First-principles data

According to r2SCANh, beryllium silicon nitride (BeSiN2) (Pm) has a calculated least direct gap of 6.17 eV, a density of 3.28 g/cm³ and an energy above competing phases of 5 meV/atom. Experiment gives BeSiN2 (wurtzite, P63mc) a density of 3.24 g/cm³ (X-ray density).
According to diffusion Monte Carlo on cohesion (with LDA's fixed nodes, against r2SCAN+rVV10), NaBeAs (P63/mmc) has a correction by diffusion Monte Carlo to the cohesive energy of -0.27 eV per atom.
At the GGA-PBE level, LiLuO6Si2 (C2/c) shows a magnetic moment of 0.00 μB per atom.
According to GGA-PBE, Au3Sr (P63/mmc) has a formation energy of -0.50 eV per atom.
According to HSE, CsGaO2 (Ima2) has a calculated least direct gap of 4.91 eV.
According to r2SCAN+U, RbMnZrF7 (Cmcm) (remark: the magnetic order is undecided) has a magnetic moment of 0.50 μB per atom.
According to r²SCAN, C4Ta3V (Pm-3m) (no spin) has a bulk modulus of 331 GPa.
At the r2SCAN+rVV10 level, BrClGd (P-3m1) shows a density of 5.43 g/cm³, an energy above competing phases of -4 meV/atom and a cohesive energy of 4.56 eV/atom.
According to GGA-PBE, CoMo3N4 (P-3m1) has a magnetic moment of 0.00 μB per atom.
At the GGA-PBE level, europium(II) orthosilicate (Eu2SiO4) (P21) shows a magnetic moment of 2.00 μB per atom. Experiment gives Eu2SiO4 (orthorhombic, Pnma) a saturation moment per atom of 1.86 μB (single crystal, 0 K).
According to r2SCAN+U, BiCoF8 (Cmmm) has a largest atomic moment of 2.91 μB, a magnetisation of 0.00 T and a lead of parallel spins over the best other order of -12 meV per magnetic atom.
According to r2SCAN+rVV10, ReO3-type molybdic anhydride (Pm-3m) (no spin) has a volume of 13.6 Å³ per atom. Measurements on MoO3 (Pnma) find a volume of 12.69 Å³/atom (diffraction).